DFT results

## strontium peroxide (space group #62)
PBEsol results
volume: 17.1 Å³/atom
expt.: SrO2 (I4/mmm): volume 13.76 Å³/atom (diffraction)

## Ta2ReS4Se2 (space group P3m1)
rVV10 results
volume: 20.8 Å³/atom